Simulation summary

rVV10 run on YSiTe3 (P-31m, trigonal), Sb substituting for Te (Sb_Te), on 1 of 18 sublattice sites finished: calculated largest Eg near the Fermi energy = 0.399 eV, calculated HOMO-LUMO gap = 0.000 eV
r2SCAN run on Ni3Co3FeMn (Pmmm, orthorhombic), Li substituting for Mn (Li_Mn), on 1 of 4 sublattice sites finished: unit-cell parameter a = 3.526 angstrom, lattice constant b = 3.612 angstrom, unit-cell parameter c = 6.978 angstrom, average distance from the dopant site to its 12 nearest neighbors = 2.506 angstrom, relative change in mean atomic volume = -0.718 %
PET-OMat-S (machine-learned potential) run on VTi2Si2 (P4/mbm, tetragonal) finished: volume = 14.6 Å^3/atom
r2SCAN run on Zr3Y (10-11) surface (P63/mmc, hexagonal), 7.7 Å thick film finished: average nearest-neighbour interatomic distance = 2.984 angstrom, film thickness measured between the outermost atomic centers = 6.349 angstrom, separation of the closest pair of atoms = 2.876 angstrom
r2SCAN run on Ga8P3As5 (P2, monoclinic) finished: unit-cell parameter a = 7.893 angstrom, lattice constant b = 5.587 angstrom, unit-cell parameter c = 8.815 angstrom
HSE06 run on VHfO4, slab model of the (001) surface, approximately 10 Å in thickness, {110}-oriented in the parent tetragonal frame, selenium in place of the outermost oxygen (remark: doubtful: the k-mesh, or the interpolation on it, may be too coarse) finished: WF = 6.04 eV
PBEsol run on GaTiHfC (P-3m1, trigonal), Si substituting for C (Si_C) (next to 6 Ti), on 1 of 8 sublattice sites finished: ΔE_sub = 2.57 eV
r2SCAN run on AlCoNb (Amm2, orthorhombic), neutral Nb-site vacancy (V_Nb) (next to 7 Al, 5 Co and 4 Nb), 36 atoms per supercell finished: density of states N(E) averaged over approximately EF ± 0.4 eV = 0.858 states/eV per atom
r2SCAN run on VNb3TaN5 (P3m1, trigonal), neutral N-site vacancy (v_N) (site 4 of 5), 40 atoms per supercell finished: density of states N(E) averaged over approximately EF ± 0.4 eV = 0.190 states/eV per atom
PBEsol run on Sc5Hf3N8 (R-3m), P substituting for N (next to 3 Hf and 3 Sc), 1 in 16 finished: density of states N(E) averaged over approximately EF ± 0.4 eV = 0.197 states/eV per atom
r2SCAN run on NiGe (0 0 1) surface (P4/nmm, tetragonal), 9.6 Å thick film (remark: doubtful) finished: density of states N(E) averaged over approximately EF ± 0.2 eV = 0.578 states/eV per atom
HISS run on ZnNiY2 (1 1 0) surface (P4/mmm, tetragonal), 12.1 Å thick film finished: density of states N(E) averaged over approximately EF ± 0.2 eV = 0.555 states/eV per atom
r2SCAN run on Bi2Ba2O2Te3 (C2/m, monoclinic) finished: separation of the closest pair of atoms = 2.106 angstrom
r2SCAN run on Cr2TeO6 (0 0 1) surface (P42/mnm, tetragonal), 18.3 Å thick film finished: electron affinity (EA) = 6.09 eV
PBEsol+D3(BJ) run on H2HgNCl (Pmma, orthorhombic), neutral N-site vacancy (V_N), relative to the pure elements, supercell of 40 atoms (remark: doubtful: it includes the strain energy of another functional's geometry) finished: ΔEf = 3.79 eV
LDA run on Ni5Ta (F-43m, cubic) finished: density of states N(E) averaged over approximately EF ± 0.4 eV = 0.933 states/eV per atom
PBEsol run on Zn4Cd2MgO7 (Cm, monoclinic), neutral O-site vacancy (V_O) (site 5 of 7), 42 atoms per supercell finished: mean radial shift ⟨Δr⟩ of the defect's first neighbours (negative if inward) = -0.046 angstrom, maximum host-atom displacement = 0.318 angstrom
PBEsol run on CuBiS2 (Fdd2), (010) surface, 9.7 Å film (remark: doubtful: the cells may differ in a second way, such as a distortion that only some of them made, so their differences needn't come from the stated change) finished: calculated smallest direct gap = 0.858 eV; vs expt.: bulk CuBiS2 (Pnma): band gap = 1.65 eV (approximate value)
r2SCAN run on Zr3Mn3Ge2Si, (10-10) film, about 11 Å thick (on the ordered crystal's own axes) finished: magnetization M = 0.88 μB/atom
r2SCAN run on Bi2O2Te (I4/mmm, tetragonal), Se substituting for O (Se_O), on 1 of 10 sublattice sites finished: calculated largest Eg near the Fermi energy = 0.358 eV, calculated HOMO-LUMO gap = 0.358 eV
r2SCAN+D3(BJ)-ATM run on Sr6N2OF3 (C2/m, monoclinic), neutral F-site vacancy (V_F) (site 1 of 2), 36 atoms per supercell finished: density of states N(E) averaged over approximately EF ± 0.4 eV = 0.253 states/eV per atom
HSE06 run on AlCoMn2 (F-43m, cubic), Au substituting for Co (Au_Co), x_Au = 12.5% (remark: doubtful: the moment doesn't fit the electron count, so bands are partly filled on this k-mesh) finished: calculated HOMO-LUMO gap = 0.000 eV, net spin magnetisation per cell = 66.75 Bohr magnetons, maximum local spin moment = 3.859 Bohr magnetons
SOGGA run on kotulskite (PdTe) (P63/mmc), (10-10) surface, 10.8 Å film finished: calculated band gap = 0.00 eV; vs expt.: bulk PdTe (P63/mmc): band gap = 0 eV (a metal, no gap)
MS-B86bl run on cubic antiperovskite Ca3GeO, Nb substituting for Ca (Nb_Ca), on 1 of 21 sublattice sites finished: net spin magnetisation per cell = 3 Bohr magnetons, maximum local spin moment = 1.885 Bohr magnetons
HSEsol run on Mg4SeTe3 (11-20) surface (R3m, rhombohedral), 11.2 Å thick film finished: electron affinity (EA) = 3.19 eV
HSE06+D3 run on SnPdSe4 (C2/m, monoclinic), 2D sheet, 1 monolayer finished: average nearest-neighbour interatomic distance = 2.537 angstrom, thickness between the outermost atoms = 2.999 angstrom, unit-cell parameter a = 3.744 angstrom, lattice constant b = 6.430 angstrom
r2SCAN run on Hf3ZrCN3 (Pm-3m), neutral N vacancy, 32-atom cell, from the pure elements finished: ΔEf = 4.02 eV
PET-MAD-S 1.6 (machine-learned potential) run on Pb4Sn4Pd7 (Pm, monoclinic) finished: volume = 21.3 Å^3/atom
PBEsol run on PdRbCsSe2 (C2/m, monoclinic) finished: B0 = 29 GPa
PBEsol+D3 run on LaSrNaBr6 (P3, trigonal), neutral interstitial Na (Na_i), 27 atoms per supercell finished: net spin magnetisation per cell = 1 Bohr magnetons, maximum local spin moment = 0.335 Bohr magnetons
PET-OMat-S (machine-learned potential) run on ZrNi4Ag (F-43m), Au substituting for Ag, 1 in 4 finished: ΔE_sub = -0.61 eV
r2SCAN+D3(BJ) run on TaHf2S5Te (Cm, monoclinic) finished: average interlayer spacing = 6.184 angstrom